Calculated properties

formula	space group	case	functional	remark	result	measured
CaTl2I4	C2/m	at 3 GPa	OFR2	-	volume 34 Å3/atom	-
YAg2Si2	I4/mmm	-	WC	-	electronic DOS in a window of about ±0.2 eV centered on the Fermi energy 0.207 states/eV per atom	-
Ag2GeS2Te	No. 44	fixed Ag2SnS2Te cell	HSE	-	computed band gap 0.8 eV	-
CdSn3Se4	P4/mmm	-	AM05	-	electronic DOS in a window of about ±0.2 eV centered on the Fermi energy 0.120 states/eV per atom	-
V3C4	Immm	on the lattice of V3B4	PET-OMAD-S (machine-learned potential)	without LO-TO splitting	top zone-centre optical mode 986 cm^-1	-
alpha-PbO	No. 129	-	B3PW91	-	computed lowest direct bandgap 3.632 eV	smallest direct gap 2.84 eV (300 K, optical absorption)
Nb3WS8	No. 12	-	LDA	-	formation energy from the elements -1.3 eV/atom	-
MnCo2	No. 227	-	SevenNet-0 (machine-learned potential)	-	bulk modulus B_0 117 GPa	-
Ag3HF2	P-3m1	-	PET-MAD-S 1.6 (machine-learned potential)	-	bulk modulus B_0 78 GPa	-
B1 CaO	-	at a pressure of 12 GPa	LDA	-	orientationally averaged electronic relative permittivity ε_r,∞ 3.949; long-wavelength index of refraction (isotropic average) 1.987; birefringence (n_e − n_o) 0.000	CaO (NaCl type, Fm-3m) at ambient pressure: electronic permittivity 3.28; CaO (cubic, Fm-3m) at ambient pressure: refractive index 1.83 (at 589 nm, light microscopy)
AgScS2	No. 115	-	vdW-DF	-	volume 26 Å3/atom	-
Ga6AlAsSb6	Imm2	+1% uniaxial strain along [100], other dimensions held	PET-OMAD-S (machine-learned potential)	-	lowest ω_opt(Γ) (< 0 if imaginary) 36.72 cm^-1	-
Li3N	No. 221	-2% uniaxial strain parallel to [001]	GGA-PBEsol	-	computed band gap 0.8 eV	unstrained Li3N (P6/mmm): band gap 2.2 eV (300 K)
Ti3Se	No. 167	-	mBEEF	-	volume 18 Å3/atom	-
Sr3S2Se	No. 164	-	LDA	-	direction-averaged hole mass m_h (harmonic mean) 0.485 m_e; isotropic shear modulus μ (Hill approximation) 35.05 GPa; VRH-averaged elastic modulus E 86.86 GPa; second-order elastic constant C11 99.48 GPa; second-order elastic constant C12 28.37 GPa	-
RbYLuF7	No. 38	-	GGA-PBEsol	-	bulk modulus B_0 62 GPa	-